[SCAN+rVV10] Mg3ZnO4 (space group Cmmm): theoretical smallest direct gap = 4.239 eV
[r2SCAN] Li2PbRaSe4 (space group #121) (remark: doubtful): mean electronic relative permittivity = 6.055, long-wavelength refractive index (mean over directions) = 2.461
[r2SCAN] Al2Ga2NP3 (space group #160): density = 3.503 g/cm³, mean distance to the nearest neighbour = 2.201 Å, lattice constant a = 3.679 Å, lattice constant c = 36.43 Å, mean distance from the N site to its 4 nearest neighbours = 2.124 Å
[r2SCAN] BaBr6Na2Sn (space group #146) (remark: doubtful: two programs disagree under PBEsol): mean electron effective mass = 1.37 m_e
[WC] AlZn3 (space group #187): density of states within about 0.2 eV of the Fermi level = 0.374 states/eV per atom
[PBEsol] La6MoSe12 (space group #148): volume = 28.5 Å³/atom
[r2SCAN+SOC] Au2GeHgTe4 (space group #121): volume = 31.5 Å³/atom
[HSE06] Ge2LaNiRu (space group #119): elastic constant C33 = 158.2 GPa, elastic constant C44 = 89.32 GPa, Poisson's ratio (Hill average) = 0.241, longitudinal speed of sound in a polycrystal = 5.241 km/s, transverse speed of sound in a polycrystal = 3.063 km/s, elastic Debye temperature = 386.6 K
[r2SCAN+rVV10] CoTa5 (space group #12): density of states within about 0.2 eV of the Fermi level = 0.667 states/eV per atom
[PET-MAD-S 1.6 (machine-learned potential)] cinnabar CdTe (space group P3121), +2.4% biaxial strain in the (10-10) plane, other dimensions held (remark: without LO-TO splitting): highest zone-center phonon frequency = 141 cm-1; vs experiment: unstrained CdTe (F-43m): highest zone-centre phonon 141 cm⁻¹ (Raman scattering)
[r2SCAN] NiRhY (space group #74): density = 8.505 g/cm³, mean distance to the nearest neighbour = 2.684 Å, lattice constant a = 5.001 Å, lattice constant b = 5.377 Å, lattice constant c = 7.275 Å, mean distance from the Y site to its 16 nearest neighbours = 3.069 Å
[r2SCAN] Cd2HgMgS4 (space group #6): lowest optical phonon at the zone centre (negative if imaginary) = 28.76 cm⁻¹, mean electronic relative permittivity = 5.474, long-wavelength refractive index (mean over directions) = 2.340